Computed values

According to r²SCAN, Sc₃B₄O [P6₃/mmc] has a formation energy from the elements of -1.5 eV atom⁻¹. At the r²SCAN+rVV10 level, RaNiSe₃ [P6₃/mmc] shows a formation energy from the elements of -1.0 eV atom⁻¹. At the r²SCAN level, YDS (Y₂Si₂O₇) [Cm] shows a formation energy from the elements of -3.3 eV atom⁻¹. According to r²SCAN+U, TiV₂O₇ [P1] has a formation energy from the elements of -2.5 eV atom⁻¹. According to r²SCAN, Y₉Sn₄Se₁₀ [Cmmm] has a formation energy from the elements of -1.8 eV atom⁻¹. According to PBEsol, La₅CuBi₃ [P6₃/mcm] has a formation energy from the elements of -0.8 eV atom⁻¹. According to r²SCAN, CsIrTaO₆ [Imma] has a formation energy from the elements of -1.9 eV atom⁻¹. According to r²SCAN, Ti₄GeN₃ [P6₃/mmc] has a formation energy from the elements of -1.6 eV atom⁻¹. According to r²SCANh, Ga₂Se₅ [C2] has a formation energy from the elements of -0.5 eV atom⁻¹. At the r²SCAN level, 3C-silicon carbide [F4̄3m] shows a formation energy from the elements of -0.3 eV atom⁻¹. In the lab, it shows a formation enthalpy of -65.3 kJ/mol (β, cubic, 298 K). According to r²SCAN+U, LiMnAlF₆ [P321] has a formation energy from the elements of -3.4 eV atom⁻¹. At the r²SCAN level, NbTcB2 [Amm2] shows a formation energy from the elements of -0.6 eV atom⁻¹. According to r²SCAN+rVV10, MoB₂Te₄ [P6̄m2] has a formation energy from the elements of 0.0 eV atom⁻¹. At the r²SCAN+rVV10 level, LaPrTe₂ [R3̄m] shows a formation energy from the elements of -1.8 eV atom⁻¹. At the r²SCAN level, Zr₃C₂Cl₂ [P3̄m1] shows a formation energy from the elements of -1.5 eV atom⁻¹. According to HSE06, Th₂TiO₆ [Ccce] has a formation energy from the elements of -3.7 eV atom⁻¹. According to r²SCANh, Li₅Sc₄TaIr₄ZnSn₅ [I4̄] has a formation energy from the elements of -0.8 eV atom⁻¹. According to r²SCAN, PdSiSe [Pca2₁] has a formation energy from the elements of -0.5 eV atom⁻¹. According to r²SCAN, CsGeBi [P2₁/c] (spin-paired calculation) has a formation energy from the elements of -0.3 eV atom⁻¹. According to r²SCAN+U, copper(II) tantalate (CuTa₂O₆) [P2₁/c] has a formation energy from the elements of -2.7 eV atom⁻¹. According to r²SCAN, GAG (Gd₃Al₅O₁₂) [Ia3̄d] has a formation energy from the elements of -3.5 eV atom⁻¹. According to r²SCAN+rVV10, ZrRuSe [F4̄3m] has a formation energy from the elements of -0.8 eV atom⁻¹. At the r²SCAN level, TaWNi2B2 [Pmn21] shows a formation energy from the elements of -0.5 eV atom⁻¹. According to r²SCAN, YNiAlSi [Cmcm] has a formation energy from the elements of -0.8 eV atom⁻¹. According to PBEsol, Mg3N [R-3c] has a formation energy from the elements of -0.2 eV atom⁻¹. According to r²SCAN+rVV10, K₂LiCoH₆ [Pnnm] has a formation energy from the elements of -0.4 eV atom⁻¹. According to r²SCAN, CuNb₃O₈ [P2₁/c] has a formation energy from the elements of -2.6 eV atom⁻¹. According to r²SCAN, Ba2LaCu3O7 [Pmmm] has a formation energy from the elements of -2.0 eV atom⁻¹. At the r²SCAN level, Mg₃₀CdZnO₃₂ [P4/mmm] shows a formation energy from the elements of -2.9 eV atom⁻¹. According to r²SCAN, PbLaCoRuO6 [Pc] has a formation energy from the elements of -1.9 eV atom⁻¹. According to r²SCAN, Na₁₃Sc₂As₃ [P3̄m1] has a formation energy from the elements of -0.4 eV atom⁻¹. According to HSE06, Bi2WO6 [P2/c] has a formation energy from the elements of -1.6 eV atom⁻¹. When Bi2WO6 (Pca21) is measured, the formation enthalpy is -1441 kJ/mol (oxide-melt solution calorimetry).